Calculated properties

When Al3Ta3N8 (Pm) is calculated with DFT-PBEsol, the density is 6.612 g/cm³, the mean distance to the nearest neighbour is 1.902 Å, the lattice constant a is 7.757 Å, the lattice constant b is 3.322 Å, the lattice constant c is 8.033 Å and the β of the conventional cell is 116.8 °.

When WMoS2Se2 (P-6m2) (+1.5% biaxial strain in the (0001) plane) is calculated with PBE+D3(BJ), the energy relative to the unstrained cell is 6.262 meV/atom and the mean in-plane stress, positive in tension is 3.667 GPa.

We ran DFT-PBEsol on zinc-blende copper monobromide (remark: doubtful) and found that its bulk modulus is 60 GPa. In experiments on it, the bulk modulus is 36.6 GPa (powder, high-pressure neutron diffraction).

When Co4GeSi3 (R3) (-2.4% biaxial strain in the (10-10) plane) is calculated with MACE-MPA-0 (machine-learned potential), the volume is 10.8 Å³/atom.

When PbSiO4 (I-4) is calculated with PET-MAD-S 1.6 (machine-learned potential) (remark: without LO-TO splitting), the top optical phonon is 913 cm-1.

We ran DFT-PBEsol on ordered LiMg0.5Zn0.5H3 (Fm-3m) and found that its density is 1.890 g/cm³, its mean distance to the nearest neighbour is 1.938 Å, its lattice constant a is 7.276 Å and its mean distance from the Li site to its 12 nearest neighbours is 2.573 Å.

We ran DFT-PBEsol on BaTiO3 (C2221) and found that its volume is 13.0 Å³/atom. Experimentally, BaTiO3 (R3m) has a volume of 12.84 Å³/atom (diffraction).

When ordered In0.5Ga0.5Sb (P3m1) is calculated with DFT-PBEsol, the lowest optical phonon at the zone centre (negative if imaginary) is 30.77 cm⁻¹.